When cubic N4Te3 (Fm-3m, #225) is calculated with r²SCAN+rVV10, the B0 is 9 GPa.

Measurements on ZnAl2Se4 (I-4) find a band gap of 3.52 eV (13 K, optical energy gap). We ran DFT-HSE06 on spinel zinc aluminum selenide and found that its theoretical energy band gap is 2.5 eV.

We ran DFT-HSE06 on rhombohedral Na2TmScO4 (R-3m, #166) (remark: 4f levels left out) and found that its theoretical energy band gap is 6.0 eV.

We ran DFT-r2SCAN on hexagonal TiWFe2B2 (P-62m, #189) (no spin) and found that its cell volume per atom is 10 Å^3/atom.

We ran DFT-r2SCAN on YMnSi (P4/nmm) and found that its calculated density is 4.93 g/cc, its energy relative to competing phases is -22 meV per atom, its cohesive energy per atom is 4.68 eV atom⁻¹ and its DOS at the Fermi level is 0.38 per eV per atom.

We ran r²SCAN+rVV10 on orthorhombic K2CrS2 (Ibam, #72) and found that its maximum atomic magnetic moment μ_max is 3.12 Bohr magnetons, its magnetisation μ0M is 0.00 T and its E(lowest non-FM order) − E(FM) is -144.5 meV per magnetic atom.

We ran PBEsol+DMFT at 600 K with a fixed double counting on ErFeC2 (Amm2) (remark: 4f levels left out) and found that its DMFT magnetic-ion character of the band-edge states (lesser of the two edge values, 0 if there is no gap or a broad band defines it) is 0.0 %.

We ran DFT-r2SCAN on monoclinic FeCoAs4 (P2/m, #10) and found that its density-of-states ratio g(EF)/⟨g(E)⟩ (average taken on the emptier side) is 0.34 and its avg. density of states g(E) (emptier side) is 0.35 per eV per atom.

We ran DFT-r2SCAN on hexagonal TiTaMoB6 (P-6m2, #187) and found that its theoretical energy band gap is 0.0 eV.

We ran DFT-r2SCAN on UAl2C2 (P-3m1) and found that its maximum atomic magnetic moment μ_max is 1.82 Bohr magnetons, its magnetisation μ0M is 0.00 T, its absolute spin polarisation at the Fermi level is 0.0 % and its E(lowest non-FM order) − E(FM) is -4 meV per magnetic atom.

We ran DFT-HSE06 on cubic NaGa2AlF6 (Fm-3m, #225) and found that its theoretical smallest direct gap is 5.14 eV.

We ran DFT-r2SCAN on trigonal CaVSbO6 (P3, #143) and found that its cell volume per atom is 13 Å^3/atom.

When L21 YPd2In is calculated with DFT-PBE, the enthalpy of formation is -0.8 eV atom⁻¹.

In experiments on VF3 (R-3c), the formation enthalpy is -1297 kJ/mol (298.15 K). We ran r²SCAN+U on tetragonal VF3 (vanadium trifluoride) (I4/mcm, #140) and found that its enthalpy of formation is -3.2 eV atom⁻¹.

We ran r²SCANh on cubic HfAuGa (F-43m, #216) and found that its total magnetic moment per atom is 0.0 μ_B/atom.

When MgPdCuAu (P4/nmm) is calculated with DFT-r2SCAN, the calculated density is 10.80 g/cc, the cohesive energy per atom is 3.68 eV atom⁻¹ and the DOS at the Fermi level is 0.265 per eV per atom.

When monoclinic NiNbSe3 (P21/m, #11) is calculated with r²SCAN+rVV10, the enthalpy of formation is -0.7 eV atom⁻¹.

We ran r²SCAN+rVV10 on LaYAg2As4 (Cm) and found that its calculated density is 7.20 g/cc, its cohesive energy per atom is 4.30 eV atom⁻¹ and its DOS at the Fermi level is 0.135 per eV per atom.

We ran DFT-PBE on monoclinic AuIrF8 (P2/m, #10) and found that its calculated density is 5.50 g/cc, its energy relative to competing phases is 115 meV per atom, its cohesive energy per atom is 3.18 eV atom⁻¹ and its DOS at the Fermi level is 0.68 per eV per atom.

We ran DFT-r2SCAN on orthorhombic K2Pt3S4 (Fmmm, #69) and found that its theoretical energy band gap is 1.4 eV.

When rhombohedral KTbO2 (R-3m, #166) is calculated with DFT-r2SCAN, the cell volume per atom is 16 Å^3/atom.

We ran DFT-HSE06 on rhombohedral KCu2P (R-3m, #166) and found that its enthalpy of formation is -0.3 eV atom⁻¹.

We ran r²SCAN+rVV10 on skutterudite NiSb3 and found that its calculated density is 7.36 g/cc, its energy relative to competing phases is 22 meV per atom, its cohesive energy per atom is 3.46 eV atom⁻¹ and its DOS at the Fermi level is 0.63 per eV per atom.

We ran r²SCAN+rVV10 on trigonal Li4P2Se6 (P-31m, #162) and found that its calculated density is 3.88 g/cc, its energy relative to competing phases is -85 meV per atom and its cohesive energy per atom is 3.34 eV atom⁻¹.

When Rb3K7S5 (C2) is calculated with DFT-HSE06, the theoretical smallest direct gap is 3.18 eV.

In the lab, P4S4 (C2/c) shows a volume of 23.57 Å³/atom (diffraction). When orthorhombic P4S4 (tetraphosphorus tetrasulfide) (Cmc21, #36) is calculated with r²SCAN+D4, the cell volume per atom is 26 Å^3/atom.

Experimentally, NbBO4 (I41/amd) has a volume of 8.81 Å³/atom (diffraction). When NbBO4 (I41/amd) is calculated with DFT-r2SCAN, the cell volume per atom is 9 Å^3/atom.

When tetragonal HfTa3Te (P4/nmm, #129) is calculated with r²SCAN+rVV10, the total magnetic moment per atom is 0.0 μ_B/atom.

When K2Na3V5O10 (R-3m) is calculated with DFT-r2SCAN, the maximum atomic magnetic moment μ_max is 1.48 Bohr magnetons, the magnetisation μ0M is 0.00 T and the E(lowest non-FM order) − E(FM) is -15 meV per magnetic atom.

When RuPS (P21/c) is calculated with r²SCAN+rVV10, the first-step gravimetric O2 capacity is 16.2 %.

When ordoñezite (zinc antimonate) is calculated with DFT-r2SCAN, the enthalpy of formation is -1.6 eV atom⁻¹.

When monoclinic NaCoF3 (Cc, #9) is calculated with DFT-PBE, the calculated density is 2.39 g/cc, the energy relative to competing phases is 80 meV per atom and the cohesive energy per atom is 3.98 eV atom⁻¹.